- ordered AlP₀.₈₇₅As₀.₁₂₅ (Fmm2), on the lattice of Ga8P7As: mBJ mean electron mass 0.35 electron masses
- hafnium germanate (HfGeO₄) (Cm): r²SCAN (remark: doubtful: two programs disagree under PBEsol) mean electron mass 0.52 electron masses
- C₆H₄ClN₃ (P-1), at 1 GPa: r2SCAN+D3(BJ) (remark: doubtful) mean electron mass 3.34 electron masses
- InAl₅P₂As₄ (P3m1), -1.5% biaxial strain in the (0001) plane: PBEsol mean electron mass 0.33 electron masses
- AlPSnS (P3m1): LDA+SOC (remark: doubtful) mean electron mass 0.40 electron masses
- C₂₂H₁₂N₂O₂S (P-1), at 3 GPa: LDA (remark: doubtful: the cell may not be fully relaxed) mean electron mass 3.68 electron masses
- ordered CuIn₀.₅Al₀.₅O₂ (P2/m), +1% biaxial strain in the (100) plane, other dimensions held: r²SCAN mean electron mass 0.55 electron masses
- IGZO (InGaZnO₄) (R3m): r2SCAN+D4 mean electron mass 0.22 electron masses [expt.: InGaZnO4 (R-3m): electron mass 0.2 m_e (Seebeck coefficient against carrier density)]
- Na2PtS2 (Immm), +1.6% uniaxial strain along [010], other dimensions held: r²SCAN (remark: doubtful) mean electron mass 0.43 electron masses
- Rb₃AgNa₂Li₂Te₄ (Fmm2): PBEsol mean electron mass 0.23 electron masses
- ordered Mg₀.₅Zn₀.₅O (P3m1), +3% uniaxial strain along [11-20]: PBEsol mean electron mass 0.24 electron masses
- YSc₂In₂N₅ (R3m), +0.5% uniaxial strain along [0001]: r²SCAN mean electron mass 0.42 electron masses
- CdPb4S5 (I4/mmm), +2% uniaxial strain along [100], other dimensions held: PBEsol mean electron mass 0.24 electron masses
- ZnSnO2 (Imma): LDA mean electron mass 0.25 electron masses
- Li₃Sc₃Pd₂PtSi₃ (Imm2): GAM mean electron mass 0.87 electron masses
- LaScAl2O6 (P4/mmm), at 6 GPa: r²SCAN mean electron mass 0.80 electron masses
- In₆WO₁₂ (R-3), +0.8% biaxial strain in the (10-10) plane: PBEsol mean electron mass 0.24 electron masses
- BeHg₃S₄ (P-43m), at 2 GPa: LDA mean electron mass 0.08 electron masses
- As₂STe₂ (P2/m): r2SCAN+D3(BJ) mean electron mass 0.11 electron masses
- MgCdZn₄Se₆ (P3m1): SCAN mean electron mass 0.12 electron masses
- ordered W₀.₅Mo₀.₅S₀.₂₅Se₁.₇₅ (P3m1), +1.5% biaxial strain in the (0001) plane: PBEsol (remark: doubtful: the gap is so narrow that the bands may be inverted) mean electron mass 0.64 electron masses
- germanium tetrabromide (GeBr₄) (C2/c), at 8 GPa: rVV10 mean electron mass 0.94 electron masses
- BaLaCuS₂Se (Cmcm): PBEsol mean electron mass 0.77 electron masses
- β-beryllium oxide: r²SCAN mean electron mass 0.58 electron masses